First-principles data

| formula | space group | case | functional | remark | result | expt. |
|---|---|---|---|---|---|---|
| In4SSe5 | C2/m | - | DFT (r2SCAN) | - | density of states within about 0.2 eV of the Fermi level 0.067 states/eV per atom | - |
| PbZrTe | P4/nmm | - | PET-OMAD-S (machine-learned potential) | - | volume 25.0 Å³ per atom | - |
| OsAsSb | Pmn2₁ | - | DFT (PBEsol) | - | formation energy -0.12 eV per atom | - |
| ordered Ba₀.₅Sr₀.₅F | C2/m | - | r2SCAN+SOC | - | calculated band gap 0.00 eV | - |
| Au₅Pd₃Pt₄ | Cm | - | DFT (r2SCAN) | - | density 17.99 g/cm³; mean distance to the nearest neighbour 2.799 Å; lattice constant a 9.739 Å; lattice constant b 5.621 Å; lattice constant c 7.028 Å; β of the conventional cell 90.21 ° | - |
| MnFeInGa | Pmmm | -1% biaxial strain in the (010) plane | hybrid DFT (HSE06) | - | net magnetic moment 1.67 μB per atom | - |
| AlZn₂PdLa | Imm2 | - | PET-OMat-S (machine-learned potential) | - | bulk modulus 76 GPa | - |
| GaNb₂C | R3m | - | rev-vdW-DF2 | - | density of states within about 0.2 eV of the Fermi level 0.397 states/eV per atom; mean Fermi velocity 4.711 10⁵ m/s | - |
| CuSrLiF₆ | P312 | - | PBEsol+SOC | - | largest spin moment on one atom 1.081 μB; largest orbital moment on one atom, in size 0.095 μB | - |
| In₆AsP₃Sb₂ | P1 | - | DFT (PBEsol) | - | calculated band gap 0.00 eV | - |
| Ni₂Mo | Immm | on the lattice of MoPt2 | DFT (PBEsol) | - | lowest optical phonon at the zone centre (negative if imaginary) 100.2 cm⁻¹ | - |
| CaBa₂SbBr₂Cl | P4/mmm | on the lattice of Sr2CaSbBr2Cl | rev-vdW-DF2 | - | calculated smallest direct gap 0.431 eV | - |
| Y2CuGa | Fm-3m | - | hybrid DFT (HSE06) | - | density of states within about 0.2 eV of the Fermi level 0.489 states/eV per atom; mean Fermi velocity 3.944 10⁵ m/s | - |
| WCl6 | R-3 | at 2 GPa | rev-vdW-DF2 | - | lowest optical phonon at the zone centre (negative if imaginary) 96.25 cm⁻¹ | - |
| CdAu₂I₄ | I4̄2m | - | BEEF-vdW | without LO-TO splitting | highest zone-center phonon frequency 127 cm⁻¹ | - |
| Al₇Ru₂ | P3̄1m | - | DFT (r2SCAN) | doubtful | density of states within about 0.2 eV of the Fermi level 0.515 states/eV per atom | - |
| GeS | R3̄m | - | r2SCAN+rVV10 | without LO-TO splitting | highest zone-center phonon frequency 347 cm⁻¹ | - |
| CuIr₅ | P4/mmm | - | SevenNet-l3i5 (machine-learned potential) | - | volume 14.0 Å³ per atom | - |
| Zn₂Cd₄Se₃STe₂ | C2 | - | Stillinger-Weber (force field) | - | transverse speed of sound in a polycrystal 2.249 km/s; elastic Debye temperature 247.8 K | - |
| TiHgO₃ | R3̄ | - | DFT (PBEsol) | - | volume 12.2 Å³ per atom | - |
| CaO | P63/mmc | - | DFT (r2SCAN) | without LO-TO splitting | highest zone-center phonon frequency 387 cm⁻¹ | CaO (Fm-3m): highest zone-centre phonon 295 cm⁻¹ (infrared dielectric response) |
| BeZn2CdSeTe3 | Pm | - | AM05+U | - | volume 26.3 Å³ per atom | - |
| TlKI₂ | R3m | +4.5% uniaxial strain along [11-20], other dimensions held | SG4 | - | energy relative to the unstrained cell 4.308 meV/atom; uniaxial stress, positive in tension 0.704 GPa | - |
| Ti3Pt | Pm-3n | - | DFT (LDA) | without LO-TO splitting | highest zone-center phonon frequency 322 cm⁻¹ | - |